## monoclinic Ga5AlPAs5 (Pm, monoclinic), point defect As_Ga (q = 0) (site 5 of 5), 24-atom host supercell
GGA-PBE results
largest atomic spin magnetic moment: 0.008 μB

## orthorhombic Mg4ZnO5 (Immm, orthorhombic), point defect N_O (site 1 of 3), site fraction 1/25
GGA-PBEsol results
net spin magnetic moment per cell: 1 μB
largest atomic spin magnetic moment: 0.380 μB

## cubic LiI(1 1 0) surface, d_slab = 10.6 Å
r²SCAN results
valence band maximum below the vacuum level: 6.03 eV
experiment: LiI (Fm-3m): ionisation energy = 7.3 eV (photoemission threshold)

## ZrTiO4 (Cmmm)
GGA-PBEsol results
theoretical band-gap energy: 2.11 eV
experiment: ZrTiO4 (alloy, Pbcn): band gap = 3.65 eV (diffuse reflectance at room temperature)

## WMoTe4 (Cm), sheet, 2 layers
rev-vdW-DF2 results
remark: doubtful
hole conductivity effective mass (directional harmonic mean): 0.561 m0

## orthorhombic NaNb2O5 (Cmmm, orthorhombic)
BLYP results
electronic density of states near the Fermi level (within about 0.4 eV): 0.192 states/eV per atom

## monoclinic BaPI(0 1 0) surface (Cc, monoclinic), d_slab = 12.7 Å
PBE0@PBE results
remark: doubtful: the cells may differ in a second way, such as a distortion that only some of them made, so their differences needn't come from the stated change
theoretical lowest direct band-gap energy E_dir: 1.393 eV

## body-centered cubic Ta
GGA-PBEsol results
a: 3.282 angstrom
ρ_calc: 17.00 g/cm³
average nearest-neighbor distance ⟨d_NN⟩: 2.842 angstrom
Ta–neighbour distance averaged over the 8 closest atoms: 2.842 angstrom
experiment: a = 3.298 Å (bcc, 298 K, X-ray diffraction), density = 16.6 g/cm³ (cubic)

## monoclinic GeSiO4(0 1 0) surface (P2_1/c, monoclinic), d_slab = 6.6 Å
MACE-MPA-0 (machine-learned potential) results
surface energy γ: 0.96 J/m^2

## trigonal HgZnSSe(11-20) surface (P3m1, trigonal), d_slab = 6.0 Å
PW91 results
theoretical lowest direct band-gap energy E_dir: 1.621 eV

## tetragonal CuAuSn (I4/mmm, tetragonal)
GGA-PBE results
electronic density of states near the Fermi level (within about 0.2 eV): 0.318 states/eV per atom

## NiAs-type NiTe(11-20) surface, d_slab = 7.9 Å
r²SCAN results
surface energy γ: 0.46 J/m^2

## alpha-ScHO2 (Pnma, orthorhombic), point defect V_Sc (q = 0), 32-atom cell, chemical potentials of the pure elements
GGA-PBE results
E_form: 13.39 eV

## tetragonal NaInTe2(1 0 1) surface (I4/mcm, tetragonal), d_slab = 8.1 Å
GGA-PBEsol results
valence band maximum below the vacuum level: 4.96 eV

## orthorhombic ZrTiSn2 (Pmn2_1, orthorhombic)
PET-MAD-S 1.6 (machine-learned potential) results
Voigt–Reuss–Hill shear modulus: 48.55 GPa
aggregate Young's modulus Y (VRH): 124.8 GPa
Poisson's ratio (Hill): 0.285
speed of sound (longitudinal, polycrystalline): 4.742 km s⁻¹
speed of sound (shear waves, polycrystal): 2.601 km s⁻¹
Debye temperature derived from elastic moduli: 309.1 K

## monoclinic Al3V3C4O4 (Pm, monoclinic), point defect Vac_V (q = 0) (next to 2 C and 3 O), 28-atom host supercell
optB88-vdW results
electronic density of states near the Fermi level (within about 0.4 eV): 0.214 states/eV per atom
spin polarization near E_F: 46.07 %
net spin magnetic moment per cell: 2.461 μB
largest atomic spin magnetic moment: 1.103 μB

## orthorhombic Cd3ZnS3Se (Ima2, orthorhombic), point defect O_i (q = 0), 32-atom cell, chemical potentials of the pure elements
r²SCAN results
remark: doubtful: it includes the strain energy of another functional's geometry
E_form: 0.11 eV

## O3-type NaCrS2 (R-3m), (11-20) surface, 7.1 Å film
r²SCAN results
average nearest-neighbor distance ⟨d_NN⟩: 2.435 angstrom
slab thickness between the outermost nuclei: 5.614 angstrom
shortest interatomic distance: 2.280 angstrom

## rhombohedral Cd2Mn3Te5(11-20) surface (R3m, rhombohedral), d_slab = 4.5 Å
PET-OMat-S (machine-learned potential) results
remark: not the ground state
surface energy γ: 0.23 J/m^2

## wurtzite HgSe(11-20) surface (P6_3mc, hexagonal), d_slab = 4.3 Å
DFT-LDA results
remark: doubtful: it includes the strain energy of another functional's geometry
surface energy γ: 0.23 J/m^2

## monoclinic RuPtGeSi (P2_1, monoclinic)
LAK results
remark: doubtful: it includes the strain energy of another functional's geometry
formation energy from the elements: -0.33 eV atom⁻¹

## monoclinic Y9Sc2InN12 (C2/m, monoclinic)
GGA-PBE results
formation energy from the elements: -1.57 eV atom⁻¹

## orthorhombic NbRuCuAl (Pmmm, orthorhombic), point defect V_Cu (q = 0), 32-atom cell, chemical potentials of the pure elements
BLYP results
remark: doubtful: it includes the strain energy of another functional's geometry
E_form: 0.18 eV

## cubic Zn3CdTe4 (P-43m, cubic)
PET-OMAD-S (machine-learned potential) results
ΔE_mix vs. F-43m ZnTe and F-43m CdTe: 9.344 meV per atom